crystal	symmetry	observed	functional	remark	result
ZnCoFe4O8	F-43m, cubic	Co0.5Zn0.5Fe2O4 (alloy, Fd-3m): saturation moment per atom 0.8286 μB (nanostructure, 4 K, VSM to 10 T)	r²SCAN+U	-	highest magnetic moment on any atom 4.01 μ_B; Js 1.31 T; lowest energy among non-FM spin configurations, referenced to FM -57 meV per magnetic atom
CaTi2Te5	P4/mmm, tetragonal	-	r²SCAN	the magnetic order is undecided	highest magnetic moment on any atom 0.94 μ_B; Js 0.11 T; unsigned degree of spin polarisation at EF 32 %; lowest energy among non-FM spin configurations, referenced to FM 3 meV per magnetic atom
Sc2Nb3VN6	P6_3/mcm, hexagonal	-	PBEsol	-	highest magnetic moment on any atom 1.40 μ_B; Js 0.19 T; unsigned degree of spin polarisation at EF 94 %; lowest energy among non-FM spin configurations, referenced to FM 54 meV per magnetic atom
YScMnNiIr	Pmn21	-	r²SCAN	-	highest magnetic moment on any atom 3.76 μ_B; Js 0.00 T; unsigned degree of spin polarisation at EF 0.00 %; lowest energy among non-FM spin configurations, referenced to FM -85 meV per magnetic atom
Sc4Mg3Ag3	Pmm2, orthorhombic	-	r²SCAN	the magnetic order is undecided	highest magnetic moment on any atom 0.44 μ_B; Js 0.00 T; unsigned degree of spin polarisation at EF 0.00 %; lowest energy among non-FM spin configurations, referenced to FM -2 meV per magnetic atom
K4Fe3GaO8	Cc	-	r²SCAN+U	-	highest magnetic moment on any atom 3.71 μ_B; Js 0.00 T; lowest energy among non-FM spin configurations, referenced to FM -149 meV per magnetic atom
FeO2	P4_2/mnm, tetragonal	-	r²SCAN	-	highest magnetic moment on any atom 2.93 μ_B; Js 0.00 T
ZrCoRh2	Cmcm, orthorhombic	-	r²SCAN	-	highest magnetic moment on any atom 1.92 μ_B; Js 0.00 T; unsigned degree of spin polarisation at EF 0.00 %; lowest energy among non-FM spin configurations, referenced to FM -20 meV per magnetic atom
Li4Ni3Sn3Nb2O16	Cm, monoclinic	-	r²SCAN+U	-	highest magnetic moment on any atom 1.67 μ_B; Js 0.00 T; lowest energy among non-FM spin configurations, referenced to FM -3 meV per magnetic atom
ZrCr2	I41/amd	-	r²SCAN	-	highest magnetic moment on any atom 2.65 μ_B; Js 0.00 T; unsigned degree of spin polarisation at EF 0.00 %; lowest energy among non-FM spin configurations, referenced to FM -89.7 meV per magnetic atom
BiGeRuO7	P2_1, monoclinic	-	r²SCAN+rVV10	-	highest magnetic moment on any atom 0.33 μ_B; Js 0.00 T; lowest energy among non-FM spin configurations, referenced to FM -10 meV per magnetic atom
Ti5W3In2	P4/mmm, tetragonal	-	r²SCAN	the magnetic order is undecided	highest magnetic moment on any atom 0.14 μ_B; Js 0.02 T; unsigned degree of spin polarisation at EF 0.00 %; lowest energy among non-FM spin configurations, referenced to FM 3 meV per magnetic atom
Lu2CuFeO5	Pmn21	-	r²SCAN+U	-	highest magnetic moment on any atom 3.87 μ_B; Js 0.00 T; lowest energy among non-FM spin configurations, referenced to FM -155 meV per magnetic atom
MnF2	R-3m	MnF2 (P42/mnm): ordered moment 5.12 μB (for Mn, neutron powder diffraction)	r²SCAN+U	the magnetic order is undecided	highest magnetic moment on any atom 4.26 μ_B; Js 0.45 T; lowest energy among non-FM spin configurations, referenced to FM -9 meV per magnetic atom
Ti4FeNi3Pb3Bi	R3m, rhombohedral	-	r²SCAN	-	highest magnetic moment on any atom 2.12 μ_B; Js 0.00 T; unsigned degree of spin polarisation at EF 0.00 %; lowest energy among non-FM spin configurations, referenced to FM -10 meV per magnetic atom
Li3MnGe4As2	Pmmn, orthorhombic	-	r²SCAN	-	highest magnetic moment on any atom 3.89 μ_B; Js 0.00 T; unsigned degree of spin polarisation at EF 0.00 %; lowest energy among non-FM spin configurations, referenced to FM -493 meV per magnetic atom